Calculated properties

| formula | space group | case | method | remark | average volume per atom [Å3/atom] | measured |
|---|---|---|---|---|---|---|
| Pt9LiAg2 | P-3m1 | (0001) plane strained biaxially by +1.6% | r2SCAN | - | 16 | - |
| Sc4SbS2 | Cmcm | (001) plane strained biaxially by -1.5% | HISS | - | 20 | - |
| CO2 | Pa-3 | - | LDA | - | 12 | volume = 14.82 Å³/atom (150 K, diffraction) |
| YScGa6 | P4/mmm | - | r2SCAN | - | 18 | - |
| FeCoSi | Pnma | under 7.5 GPa | PBEsol | - | 10 | - |
| Pb2HgSSe2 | I4mm | - | PET-OMAD-S (machine-learned potential) | - | 26 | - |
| W2Ru5 | R-3m | (0001) plane strained biaxially by -1.2% | PET-OMat-S (machine-learned potential) | - | 14 | - |
| BaYb2NiO5 | Immm | - | HSE06 | - | 13 | volume = 13.11 Å³/atom (diffraction) |
| CrS | P63/mmc | - | r2SCAN+rVV10 | not the ground state | 17 | volume = 14.81 Å³/atom (diffraction) |
| C3HClTe3 | P2_1/c | under 4 GPa | r2SCAN+D3(BJ) | - | 19 | - |
| Pt2AgSn4 | R-3m | - | PET-MAD-S 1.6 (machine-learned potential) | - | 22 | - |
| AgCuSn | I4/mmm | - | MS-PBEl | - | 18 | - |
| WS2 | P-6m2 | at 1 GPa | HSE06+D3 | - | 18 | WS2 (R3m) at ambient pressure: volume = 17.74 Å³/atom (diffraction) |
| As2Se3 | C2/m | -2% uniaxial strain along [010] | rev-vdW-DF2 | - | 24 | unstrained As2Se3 (C2/m): volume = 23.13 Å³/atom (diffraction) |
| MgPtSn | F-43m | - | r2SCAN+rVV10 | - | 21 | - |
| Cl | Pbca | at 8 GPa | MACE-MPA-0+D3(BJ) (machine-learned potential) | - | 20 | Cl (Cmce) at ambient pressure: volume = 28.35 Å³/atom (100 K, diffraction) |
| SnHgS2 | R-3m | under 1.5 GPa | PBEsol | - | 21 | - |
| Ru4Rh2NiAl7 | C2/m | under 6 GPa | r2SCAN | - | 13 | - |
| TaRuCo2 | P4/mmm | +2.4% uniaxial strain along [100] | r2SCAN | - | 13 | - |
| Ba2HfZrF12 | C222 | - | PET-MAD-S 1.6 (machine-learned potential) | - | 15 | - |
| MgTe | P-3m1 | - | LDA | - | 31 | MgTe (P63mc): volume = 32.42 Å³/atom (diffraction) |
| AlGaSSe2 | Cm | Cm order with 57% unlike pairs | r2SCAN | - | 24 | - |
| Co3Ni | P-6m2 | (0001) plane strained biaxially by +1% | PET-OMat-S (machine-learned potential) | - | 11 | - |
| VGe2 | P6_222 | (11-20) plane strained biaxially by +2.4% | MACE-MPA-0 (machine-learned potential) | - | 15 | - |
| CoGe2F6 | P-1 | - | rev-vdW-DF2 | - | 16 | - |
| NbV2Sb | Ama2 | - | HISS+SOC | - | 16 | - |
| HfV2WO10 | P4 | at 7.5 GPa | PBEsol | - | 12 | - |
| SrLu2HfO6 | R-3 | - | r2SCAN | - | 15 | - |
| HfWTi3C5 | R3m | - | MS0 | - | 11 | - |
| Mg2Zr2PdPtIn2 | P-4m2 | - | r2SCAN | - | 19 | - |
| In2GaTe2S | P4mm | under 4 GPa | LDA | - | 24 | - |
| Tl2AsBi | I-42d | (110) plane strained biaxially by -2.4% | PBEsol | - | 34 | - |